Simulation summary

TiOS (I4/m) (temperature: 300) was studied in Boltzmann equation in r²SCAN+rVV10, where its mean lattice thermal conductivity in r2SCAN with dispersion forces at 300 K equals 3.45 W/(m K), its lattice thermal conductivity in its worst direction at 300 K by the Boltzmann equation in r2SCAN equals 2.64 W/(m K), its ratio of the best direction's lattice thermal conductivity to the worst's at 300 K by the Boltzmann equation in r2SCAN equals 1.92, its mean width of the phonons, as a share of their frequency, at 300 K by the Boltzmann equation in r2SCAN equals 5.30 % and its share of the lattice thermal conductivity that is tunnelling between modes at 300 K by the Boltzmann equation in r2SCAN equals 16.00 %. Within DFT-HSE06, Sb$_{2}$Se$_{2}$S (No. 62) is found to have a calculated band gap of 1.58 eV. In experiments on Sb2Se2S (alloy, Pnma), the band gap is 1.25 eV (nanostructure, optical absorption). Within r²SCANh, KHI2 (Pmmn) is found to have a volume of 41.8 Å³/atom. IrIn2 (Fddd) was studied in DFT-r2SCAN, where its mean ε2 of the transitions between bands from 800 to 2500 nm equals 28.9, its mean absorption of a small sphere in water from 700 to 1350 nm equals 8.1 μm² per μm³ and its mean absorption of a small sphere in water from 400 to 700 nm equals 18.4 μm² per μm³. A (10-1) slab of K$_{2}$HgZn$_{2}$GeTe$_{6}$ (No. 15) was studied in r²SCAN+rVV10 (remark: perhaps lowered by a distortion), where its surface energy equals 0.34 J/m2. CuHgCdInS$_{4}$ (No. 82) was studied in r²SCAN+rVV10, where its energy of formation equals -0.56 eV/atom. scandium indium molybdenum oxide (ScInMoO$_{6}$) (No. 30) was studied in DFT-HSE06, where its calculated band gap equals 3.24 eV. Mn$_{3}$Sb$_{2}$S$_{6}$ (No. 36) was studied in r²SCAN+rVV10, where its largest atomic moment equals 4.25 μB, its magnetisation equals 0.00 T and its lead of parallel spins over the best other order equals -60 meV per magnetic atom. potassium bismuth oxide (KBiO$_{3}$) (No. 63) was studied in DFT-HSE06, where its net moment equals 0.00 μB/atom. ordered Sr$_{2}$Ge$_{0.5}$Si$_{0.5}$B$_{2}$O$_{7}$ (No. 1) was studied in DFT-r2SCAN, where its static permittivity equals 8.1. LuIr3B (Pm-3m) (gap: HSE06, wavelength: 365, period: 100, width: 30, height: 150) was studied in r²SCAN, with independent particles, where its film's refractive index n at 365 nm equals 2.91 and its film's extinction coefficient k at 365 nm equals 2.66. Within optB86b-vdW, Bi5Te4 (P-3m1) is found to have a volume of 34.5 Å³/atom. Rb$_{3}$Zn$_{7}$TlSn$_{6}$Sb$_{10}$ (No. 161) (temperature: 300) was studied in DFT-r2SCAN, where its lattice thermal conductivity along c at 300 K by the Boltzmann equation in r2SCAN equals 0.40 W/(m K). A (211) slab of MgPt$_{6}$Al intermetallic (No. 225) was studied in DFT-r2SCAN, where its surface energy equals 1.95 J/m2. ZnSi$_{3}$P$_{2}$ (No. 119) (temperature: 300, grain: 20) was studied in DFT-r2SCAN, where its lattice thermal conductivity in its best direction at 300 K by the Boltzmann equation in r2SCAN equals 45.58 W/(m K), its mean lattice thermal conductivity with one isotope of each element at 300 K by the Boltzmann equation in r2SCAN equals 41.77 W/(m K), its share of the heat-carrying phonons' scattering that is by four-phonon collisions at 300 K by the Boltzmann equation in r2SCAN equals 6.9 %, its free path beyond which half of the heat is carried at 300 K by the Boltzmann equation in r2SCAN equals 412.0 nm, its lattice thermal conductivity along a at 300 K by the Boltzmann equation in r2SCAN equals 45.58 W/(m K) and its lattice thermal conductivity along b at 300 K by the Boltzmann equation in r2SCAN equals 45.58 W/(m K). Within r²SCAN+rVV10, Po$_{5}$Te$_{4}$I (No. 166) is found to have a volume of 35.3 Å³/atom. TlCdAsSe$_{3}$ (No. 31) was studied in DFT-r2SCAN, where its net moment equals 0.00 μB/atom. Within DFT-r2SCAN, vanadium manganese cobalt antimonide (VMnCo$_{2}$Sb$_{2}$) (No. 115) is found to have a density of 7.91 g/cm³, an energy above competing phases of -3 meV/atom, a cohesive energy of 3.96 eV/atom and a states at Fermi level of 0.30 per eV per atom. Within G0W0@r²SCAN, with spin-orbit coupling where it matters, at 300 K, Tl2Ge2O5 (Pbcn) (start: r²SCAN, carriers: holes) is found to have a density-of-states mass of the holes by G0W0 of 1.50 mₑ. A (001) slab of SiS$_{2}$ (No. 115) was studied in r²SCAN+rVV10, where its ionization energy equals 5.87 eV. K$_{2}$Cu$_{3}$(SeO$_{3}$)$_{4}$ (No. 2) was studied in DFT-r2SCAN (remark: the magnetic order is undecided), where its largest atomic moment equals 0.67 μB, its magnetisation equals 0.03 T and its lead of parallel spins over the best other order equals -8 meV per magnetic atom. A (010) slab of magnesium manganese boride (MgMnB$_{4}$) (No. 65) was studied in DFT-r2SCAN, where its surface energy equals 2.52 J/m2. GaSb$_{3}$O$_{6}$ (No. 14) was studied in r²SCAN+rVV10, where its net moment equals 0.00 μB/atom. BeCN2 (Pna21) was studied in DFT-r2SCAN, where its shear modulus equals 309 GPa and its Young's modulus equals 705 GPa.